Simulation summary

[DFT (r2SCAN)] Hf4InGaC2 (Pmma): compression modulus = 143 GPa
[r2SCAN+DMFT at 600 K with a fixed double counting] orthorhombic FeB₄, double counting: fixed, bands: r2scan, kelvin: 600, wavelength: 5000: band gap in the paramagnetic state (DMFT optics) = 0.0 eV, reflectivity at 5000 nm (DMFT) = 86 %, DMFT absorption coefficient at 5000 nm = 27.6 per μm, conductivity spectral weight from 0 to 0.5 eV in DMFT, normalised to its band-theory value = 101 %, solar-weighted absorptance of a smooth, flat surface from dynamical mean-field theory = 57 %, DMFT-calculated visible light transmission (VLT) through a 10 nm metal layer = 31 % [experiment: FeB4 (Pnnm): band gap = 0 eV (a metal, no gap)]
[r2SCAN+rVV10 with independent particles and HSE06's gap, where absorption reaches 1 per μm] Li8Cu8B9C30N9I16 (P2), gap: HSE06, wavelength: 589, thickness: 500: photon energy at which the absorption coefficient reaches 1 μm⁻¹ = 0.92 eV
[r2SCAN, with independent particles] rhombohedral Pb₃As₂ (R3̄m): film extinction coefficient at 193 nm = 1.68, Re(ñ) of the film at 193 nm = 0.81
[DFT (r2SCAN)] cubic Sr₂Ta₂O₇ (Fd3̄m), (211) face: VBM depth below vacuum = 5.2 eV
[Boltzmann equation in the hybrid HSE06] SrCuF4 (I4/mcm): relative weight of the Wigner coherence term in κ_lat at 300 K (BTE with the HSE06 hybrid functional) = 9.58 %, mean phonon Γ/ω (HSE06, 300 K) = 3.7 %
[r2SCAN+rVV10] rhombohedral GaGe₂As (R3m): atomic volume = 23 Å3/atom
[r2SCAN with the gap of HSE06, with independent particles] LiCu3Re6Te3Se6S2 (R-3c): max. principal RI (λ = 1310 nm) = 3.31
[r2SCAN+rVV10] α-PbF2 (Pnma): calculated bandgap energy = 4.6 eV [experiment: PbF2 (Fm-3m): band gap = 5.84 eV (298 K, reflectance)]
[AMSET without the carriers' screening of phonons (r2SCAN's bands fitted to HSE06's, with spin-orbit coupling)] tetragonal La₂MoO₆ (I4₁/acd): μ_e (AMSET, 900 K) = 0.0 cm2/V·s, AMSET power factor at 900 K and optimal electron doping = 1.0 μW/(cm K²), n-type Seebeck coefficient S (10¹⁹ cm⁻³, 900 K, AMSET) = -552 μV K⁻¹, maximum figure of merit zT under electron doping at 900 K using an assumed lattice thermal conductivity = 0.08, electron mobility μ_e at 900 K along the second-highest-mobility axis (AMSET) = 0.0 cm2/V·s, 1/τ_POP (electrons, pure crystal, 900 K) = 1085.3 per ps
[hybrid DFT (HSE06)] α-Hg2MoO4 (C2/c): calculated direct gap E_g^dir = 2.76 eV, calculated E_g (with SOC) = 2.66 eV
[r2SCAN+U] MgVSiO4 (P4122): calculated direct gap E_g^dir = 3.12 eV